DFT results

crystal  symmetry  system  theory  remark  result  observed
rock salt magnesium selenide  -  calcium-on-magnesium substitution, substitution level 1/27  HSE06  -  calculated widest gap near the Fermi level 2.748 eV; calculated gap between filled and empty levels 2.748 eV  undoped MgSe (zinc blende, F-43m): band gap = 4.05 eV (300 K)
BaPdS2  Cmcm  antimony-on-sulfur substitution, substitution level 1/16  HSE06  -  calculated widest gap near the Fermi level 1.127 eV; calculated gap between filled and empty levels 1.127 eV; net spin moment of the cell 1 μB; largest spin moment on one atom 0.486 μB  -
Ga4P3As  Cc  -  r2SCAN  -  calculated widest gap near the Fermi level 1.507 eV; calculated gap between filled and empty levels 1.507 eV  GaP0.75As0.25 (alloy, F-43m): band gap = 2.12 eV (300 K, indirect, single-crystal epitaxial film, optical measurement)
GaS  Pnnm  Se substituting for S, 1 in 16  RS-DDH  -  calculated widest gap near the Fermi level 2.801 eV; calculated gap between filled and empty levels 2.801 eV  undoped GaS (phase not stated): band gap = 2.53 eV (single crystal, 298 K, indirect)
PtSSe  Cm  -  TASK  -  calculated widest gap near the Fermi level 0.479 eV; calculated gap between filled and empty levels 0.479 eV  -
Cd4Hg2SSe5  R3  neutral mercury vacancy defect (site 2 of 2), 24-atom supercell  HSE06  doubtful: the moment doesn't fit the electron count, so bands are partly filled on this k-mesh  calculated widest gap near the Fermi level 1.035 eV; calculated gap between filled and empty levels 0.000 eV; net spin moment of the cell 1 μB; largest spin moment on one atom 0.345 μB  -
zinc fluorotitanate  Fm-3m  neutral fluorine vacancy defect, 32-atom supercell  PBEsol  -  calculated widest gap near the Fermi level 4.228 eV; calculated gap between filled and empty levels 0.000 eV  -
nickel tantalate  P42/mnm  -  HSE06  -  calculated widest gap near the Fermi level 4.349 eV; calculated gap between filled and empty levels 4.349 eV; largest spin moment on one atom 1.755 μB  ordered moment = 1.93 μB (for Ni, at 2 K, by neutron diffraction, on a powder)
chromium(V) fluoride  Pbcm  oxygen-on-fluorine substitution (site 3 of 4), substitution level 1/20  B1WC  doubtful  calculated widest gap near the Fermi level 2.337 eV  -
rutile-type nickelous fluoride  -  chlorine-on-fluorine substitution, substitution level 1/16  r2SCAN  -  calculated widest gap near the Fermi level 2.796 eV; calculated gap between filled and empty levels 2.796 eV  undoped NiF2 (P42/mnm): band gap = 9.0 eV
In2GaSe2S  P3m1  neutral indium vacancy defect (next to 1 Ga and 3 S), 36-atom supercell  r2SCAN+D3(BJ)  doubtful: the moment doesn't fit the electron count, so bands are partly filled on this k-mesh  calculated widest gap near the Fermi level 0.506 eV; calculated gap between filled and empty levels 0.000 eV  -
ordered In0.2Ga0.6Al0.2P  Imm2  arsenic-on-phosphorus substitution (site 3 of 5), 10% As substitution  HSE06  -  calculated widest gap near the Fermi level 2.021 eV; calculated gap between filled and empty levels 2.021 eV  -
SrMoF6  P312  neutral interstitial lithium, 24-atom supercell  PBE0  -  calculated widest gap near the Fermi level 3.963 eV; calculated gap between filled and empty levels 0.167 eV; net spin moment of the cell 7 μB; largest spin moment on one atom 1.513 μB  -
CsCl2  P-1  -  LDA  -  calculated widest gap near the Fermi level 2.449 eV; calculated gap between filled and empty levels 2.449 eV  -
MgH4O2At2  C2/m  -  PBEsol  -  calculated widest gap near the Fermi level 2.617 eV; calculated gap between filled and empty levels 2.617 eV  -
caesium tetrafluoroaluminate  P-62m  mercury-on-aluminum substitution, substitution level 1/6  r2SCANh  -  calculated widest gap near the Fermi level 4.787 eV; calculated gap between filled and empty levels 1.628 eV; net spin moment of the cell 1 μB; largest spin moment on one atom 0.346 μB  -